At the r2SCAN meta-GGA level, GaHf2TaO8 [Imm2, no. 44] shows an atomic volume of 11.7 Å^3/atom.
At the r²SCAN+U level, Ca14Ti13H2O39 [Pm] (no spin) shows an atomic volume of 11.6 Å^3/atom.
According to r²SCAN+rVV10, TiNb3S6 [P6_3/mcm, no. 193] has an atomic volume of 17.9 Å^3/atom.
At the r2SCAN meta-GGA level, Hf2Nb2Ge2C3 [R-3m] shows an atomic volume of 14.2 Å^3/atom.
According to rev-vdW-DF2, PdXe35 [P-6m2, no. 187] has an atomic volume of 58.4 Å^3/atom.
According to DFT (PBEsol), CsBaAu3 [Cmcm, no. 63] has an atomic volume of 30.9 Å^3/atom.
At the r2SCAN meta-GGA level, Ru2Ir3ZnAlSi3 [C2/m, no. 12] shows an atomic volume of 12.9 Å^3/atom.
At the r2SCAN meta-GGA level, ZrSnO3 [P2_1/c, no. 14] shows an atomic volume of 14.3 Å^3/atom.
At the r2SCAN meta-GGA level, cubic AlV2O4 shows an atomic volume of 10.0 Å^3/atom. In experiments on AlV2O4 (Fd-3m), the volume is 9.82 Å³/atom (diffraction).
According to r²SCAN+rVV10, Sr4Te3 [R-3m, no. 166] has an atomic volume of 41.1 Å^3/atom.
At the r2SCAN meta-GGA level, Ta5S2 [I4/mmm, no. 139] shows an atomic volume of 17.4 Å^3/atom.
According to r²SCAN+rVV10, type-I clathrate Ba4Au3Ge20 has an atomic volume of 23.3 Å^3/atom. Experimentally, it has a volume of 23.32 Å³/atom (diffraction).
According to r2SCAN meta-GGA, Ti(CO3)2 [P2_1/c, no. 14] has an atomic volume of 11.3 Å^3/atom.
According to r2SCAN meta-GGA, Y3Si2 [Cmmm] has an atomic volume of 24.6 Å^3/atom.
At the r2SCAN meta-GGA level, Ba8Zn4TaW3O24 [Pm-3m, no. 221] shows an atomic volume of 13.5 Å^3/atom.
According to r²SCAN+U, Mg8CdMo15O32 [Cm, no. 8] has an atomic volume of 12.1 Å^3/atom.
According to r2SCAN meta-GGA, Sb2O3 [P2_1/c, no. 14] has an atomic volume of 18.3 Å^3/atom. In the lab, Sb2O3 (Fd-3m) shows a volume of 17.34 Å³/atom (diffraction).
According to r²SCAN+rVV10, NbTeSI2 [P-1] has an atomic volume of 31.3 Å^3/atom.
At the r²SCAN+rVV10 level, GeSe [Pmmn] shows an atomic volume of 26.5 Å^3/atom. In the lab, GeSe (Pnma) shows a volume of 22.91 Å³/atom (diffraction).
At the r²SCAN+rVV10 level, HgCd3Zn2Te2Se4 [P-4m2, no. 115] shows an atomic volume of 28.3 Å^3/atom.
At the r2SCAN meta-GGA level, W4Mo3Sb4S14 [P-3, no. 147] shows an atomic volume of 23.2 Å^3/atom.
According to r2SCAN meta-GGA, Bi2Hf24Zr11Ge11O96 [P1, no. 1] has an atomic volume of 11.0 Å^3/atom.
At the r2SCAN meta-GGA level, MgCo2S4 [Fd-3m, no. 227] shows an atomic volume of 16.6 Å^3/atom.
According to r2SCAN meta-GGA, Ba4Sb3O10 [Cm, no. 8] has an atomic volume of 16.3 Å^3/atom.
According to r²SCAN+rVV10, Mo2Zn2C [P-3m1] has an atomic volume of 13.4 Å^3/atom.
According to r2SCAN meta-GGA, KSc8Ta4C8Cl8 [R-3m, no. 166] has an atomic volume of 17.5 Å^3/atom.
According to r²SCAN+rVV10, Sr3BN3 [P4/mmm, no. 123] has an atomic volume of 17.3 Å^3/atom.
According to r2SCAN meta-GGA, YP3O9 [C222_1, no. 20] has an atomic volume of 12.7 Å^3/atom. Measurements on YP3O9 (P21/m) find a volume of 14.33 Å³/atom (diffraction).
According to r²SCAN+rVV10, Sr2SF2 [P-3m1, no. 164] has an atomic volume of 20.4 Å^3/atom.
According to r2SCAN meta-GGA, Y5Pd2Au [P4/ncc, no. 130] has an atomic volume of 25.1 Å^3/atom.
At the r2SCAN meta-GGA level, Li2OsSi [I4/mmm, no. 139] shows an atomic volume of 15.8 Å^3/atom.
According to r2SCAN meta-GGA, GaRe2O6 [P-31m] has an atomic volume of 10.2 Å^3/atom.